First-principles data

Formula  Space group  System  measured  Method  Result
CsNaMgPb  Ama2, no. 40  +0.75% [001] uniaxial strain  -  DFT-r2SCAN  unit cell dimension a 6.708 Å; b 9.038 Å; c lattice constant 11.07 Å; calculated density 3.834 g/cc; mean NN distance 3.248 Å; shortest Pb–neighbor distance in the first coordination shell 2.830 Å
AlGaN2  P3m1, no. 156  -2.4% [0001] uniaxial strain  -  DFT-PBEsol  unit cell dimension a 3.162 Å; c lattice constant 4.973 Å; calculated density 4.808 g/cc; mean NN distance 1.898 Å; shortest N–neighbor distance in the first coordination shell 1.881 Å; longest N–neighbour distance in the first coordination sphere 1.941 Å
Co2PtNi  Pmma, no. 51  at 2 gigapascals  -  DFT-PBEsol  unit cell dimension a 3.617 Å; b 3.563 Å; c lattice constant 7.176 Å; calculated density 13.35 g/cc; mean NN distance 2.465 Å; shortest Ni–neighbor distance in the first coordination shell 2.526 Å
Ti4Al3  P6/mmm  -  -  DFT-r2SCAN  unit cell dimension a 5.148 Å; c lattice constant 4.932 Å; calculated density 3.997 g/cc; mean NN distance 2.574 Å; shortest Ti–neighbor distance in the first coordination shell 2.269 Å; longest Ti–neighbour distance in the first coordination sphere 3.181 Å
TiCu3  Fm-3m  -  -  DFT-r2SCAN  unit cell dimension a 5.872 Å; calculated density 7.826 g/cc; mean NN distance 2.542 Å
CdHgSe2  P4/mmm, no. 123  -  -  DFT-r2SCAN  unit cell dimension a 4.013 Å; c lattice constant 17.50 Å; calculated density 8.324 g/cc; mean NN distance 2.836 Å; shortest Cd–neighbor distance in the first coordination shell 2.831 Å; longest Cd–neighbour distance in the first coordination sphere 2.860 Å
HfCoAl5  P4/mmm, no. 123  -  -  DFT-r2SCAN  unit cell dimension a 4.077 Å; c lattice constant 6.617 Å; calculated density 5.623 g/cc; mean NN distance 2.542 Å
NaCrHfTe4  Cm, no. 8  -  -  DFT-r2SCAN  unit cell dimension a 15.78 Å; b 4.052 Å; c lattice constant 6.921 Å; calculated density 5.772 g/cc; mean NN distance 2.856 Å; angle between the a and c axes of the conventional cell 96.71 degrees
Ti2Ta2Nb2C3  C2/m  +1.5% uniaxial strain along [100]  -  DFT-r2SCAN  unit cell dimension a 11.10 Å; b 3.116 Å; c lattice constant 7.421 Å; calculated density 9.117 g/cc; mean NN distance 2.154 Å; shortest C–neighbor distance in the first coordination shell 2.146 Å
famatinite-type In3GaAs4  -  -3% [001] uniaxial strain  -  DFT-r2SCAN  unit cell dimension a 6.064 Å; c lattice constant 11.62 Å; calculated density 5.548 g/cc; mean NN distance 2.528 Å; shortest Ga–neighbor distance in the first coordination shell 2.465 Å; longest Ga–neighbour distance in the first coordination sphere 2.465 Å
Ga7N5P2  I-4m2  +2% uniaxial strain along [001]  -  DFT-r2SCAN  unit cell dimension a 3.374 Å; c lattice constant 33.70 Å; calculated density 5.368 g/cc; mean NN distance 2.040 Å; shortest P–neighbor distance in the first coordination shell 2.268 Å; longest P–neighbour distance in the first coordination sphere 2.268 Å
PtPd3P  C2/m, no. 12  -  -  DFT-r2SCAN  unit cell dimension a 7.809 Å; b 7.866 Å; c lattice constant 5.308 Å; calculated density 11.96 g/cc; mean NN distance 2.387 Å; angle between the a and c axes of the conventional cell 111.7 degrees
Cd5Zn3S7Te  Cm, no. 8  -  -  DFT-HSE06  unit cell dimension a 14.28 Å; b 8.175 Å; c lattice constant 6.671 Å; calculated density 4.736 g/cc; mean NN distance 2.438 Å; angle between the a and c axes of the conventional cell 90.39 degrees
AgC2N3  Pnma  -1.5% biaxial strain in the (001) plane  AgC2N3 (Pnma): a = 16.133, b = 3.612, c = 5.983 Å (diffraction, on the paper's own axes)  DFT-r2SCAN  unit cell dimension a 15.81 Å; b 3.454 Å; c lattice constant 6.335 Å; calculated density 3.340 g/cc; mean NN distance 1.338 Å; shortest Ag–neighbor distance in the first coordination shell 2.061 Å
CuAu-type CuInS2  -  +0.5% [110] uniaxial strain  unstrained CuInS2 (chalcopyrite, I-42d): density = 4.75 g/cm³; unstrained CuInS2 (P-4m2): a = 3.932, c = 5.498 Å (single crystal, single-crystal X-ray diffraction)  DFT-HSE06  unit cell dimension a 3.949 Å; c lattice constant 5.504 Å; calculated density 4.692 g/cc; mean NN distance 2.374 Å; shortest S–neighbor distance in the first coordination shell 2.340 Å; longest S–neighbour distance in the first coordination sphere 2.477 Å
Mg2CdSnO4  Imm2, no. 44  -  -  DFT-r2SCAN  unit cell dimension a 5.585 Å; b 5.653 Å; c lattice constant 8.217 Å; calculated density 4.401 g/cc; mean NN distance 2.036 Å